Calculations on MoCr$_4$ in No. 87 (double counting: fixed, kelvin: 600) with r2SCAN+DMFT at 600 K with a fixed double counting yield a magnetic-ion character at the poorer band edge in DMFT, set to 0 if gapless or if a wide band determines the gap of 0.00 %.
Calculations on X2-Y$_2$SiO$_5$ in No. 15 with hybrid DFT (HSE06) yield a calculated lowest direct bandgap of 6.51 eV. In the lab, it shows an optical gap of 6.69 eV (8 K).
With Boltzmann equation in r2SCAN, we obtain for Cu$_2$GaAlS$_4$ in No. 82 an off-diagonal fraction κ$_{OD}$/κ$_L$ at room temperature (BTE, r2SCAN) of 1.43 %, a κ$_{ph}$ anisotropy (most conductive over least conductive direction) at room temperature in r2SCAN of 1.05, a smallest principal value of the lattice thermal conductivity tensor at room temperature calculated with the r²SCAN functional of 7.93 W/m·K, a mean phonon Γ/ω (r2SCAN, 300 K) of 2.7 % and an average lattice thermal conductivity at room temperature from the Boltzmann transport equation with r2SCAN of 8.19 W/m·K.
Calculations on skippenite (Bi$_2$TeSe$_2$) with r2SCAN+rVV10 yield a G-modulus of 20 GPa and a tensile modulus of 49 GPa.
With BSE on r2SCAN, we obtain for CaSnO$_3$ in No. 62 an O K-edge XLD of 1.34 Mb and a Bethe-Salpeter exciton binding energy E$_b$ of the first O 1s absorption peak of -0.5 eV.
Calculations on Zr4TaC4 in I4/m with DFT (PBEsol) yield a G-modulus of 132 GPa and a tensile modulus of 328 GPa.
With HSE06, on the structure from r2SCAN+U, of the electrons alone, at long wavelengths, we obtain for TiV$_2$O$_4$ in No. 227 a Δn of 0.000 and a RI of 2.441.
Calculations on the (001) surface of TlAlF4 in P4/mmm with r2SCAN+rVV10 yield a surface energy σ of 0.3 J/m².
With r2SCAN, from the Fermi surface, we obtain for CaAuP in No. 194 an average unscreened plasma frequency of 1.23 eV.
Calculations on Nb$_2$Te$_9$ in No. 2 with r2SCAN+rVV10 yield an enthalpy of formation of -0.3 eV atom⁻¹.
With DFT (r2SCAN), we obtain for HgCdS2 in P3m1 a r2SCAN electron-phonon coupling constant λ at a doping of 0.1 holes per atom of 0.20, a logarithmic average phonon frequency ω$_{log}$ at 0.1 holes per atom in r2SCAN of 6.9 meV, a r2SCAN-based critical temperature for superconductivity in anisotropic theory under p-type doping of 0.1 holes per atom of 0.0 K and a SC transition temperature (r2SCAN, hole-doped, 0.1 h⁺/atom) of 0.0 K.
With r2SCAN+rVV10, we obtain for CsLi$_2$BS$_3$ in No. 62 a calculated E$_{gap}$ of 3.5 eV.
Calculations on Ca$_2$PbSiN$_4$ in No. 121 with DFT (r2SCAN) (remark: without scattering by electrons) yield a directionally averaged lattice thermal conductivity κ$_l$ at room temperature for a monoisotopic composition (Peierls–Boltzmann equation, r2SCAN) of 10.78 W/m·K.
Calculations on Y2TeS2 in Immm with strained cells' stresses (r2SCAN) yield a longitudinal modulus M passed to AMSET of 84 GPa.
Calculations on Sc3ZrN4 in Cmmm with DFT (r2SCAN) yield an electron-phonon resistivity at room temperature along the direction of highest conductivity of 11.14 uOhm cm.
With strained cells' stresses (r2SCAN+rVV10), we obtain for Be$_2$TeSe in No. 122 a longitudinal modulus M passed to AMSET of 136 GPa.
Calculations on SrGe$_2$O$_5$ in No. 55 with DFT (r2SCAN) yield an enthalpy of formation of -2.2 eV atom⁻¹.
With DFT (r2SCAN), we obtain for ZnAl$_2$ in No. 164 an enthalpy of formation of 0.0 eV atom⁻¹.
Calculations on LaSeI in Pmmn with DFT (r2SCAN) yield an enthalpy of formation of -2.1 eV atom⁻¹.
Calculations on thiospinel CuTi$_2$S$_4$ in No. 227 with DFT (r2SCAN) yield a volume per atom of 18 A^3/atom. In experiments on CuTi2S4 (Fd-3m), the volume is 17.89 Å³/atom (293 K, diffraction).
With DFT (r2SCAN), we obtain for MgIn2Te4 in I-4 an a-axis lattice thermal conductivity at room temperature (r2SCAN, phonon BTE) of 2.77 W/m·K, a lattice thermal cond. κ$_{latt}$ ∥ b (T = 300 K, r2SCAN, Boltzmann eq.) of 2.77 W/m·K, a lattice thermal conductivity along [001] at room temperature obtained by solving the BTE with r2SCAN force constants of 3.61 W/m·K, a phonon mean-free-path at a normalised accumulated thermal conductivity of 0.5 at room temperature (Peierls–Boltzmann equation, r²SCAN) of 74.9 nm, a directionally averaged lattice thermal conductivity κ$_l$ at room temperature for a monoisotopic composition (Peierls–Boltzmann equation, r2SCAN) of 3.10 W/m·K and a four-phonon (4ph) share of scattering among the phonons responsible for heat transport at room temperature from the Peierls–Boltzmann equation in r2SCAN of 11.0 %.
With DFT (r2SCAN), we obtain for a (114)-oriented surface of Mg$_2$HgZnSe$_4$ in No. 121 a surface energy σ of 0.5 J/m².
With DFT (r2SCAN), we obtain for ThFe$_4$Co in No. 187 a crystal density of 9.39 g/cc, a formation energy with respect to competing phases of 64 meV per atom, a crystal binding energy relative to isolated atoms of 4.91 eV atom⁻¹ and a DOS at the Fermi level of 0.63 per eV per atom.
Calculations on ZnFe$_2$O$_4$ in No. 74 with r2SCAN+U yield a volume per atom of 11 A^3/atom. Measurements on ZnFe2O4 (Fd-3m) find a volume of 10.74 Å³/atom (diffraction).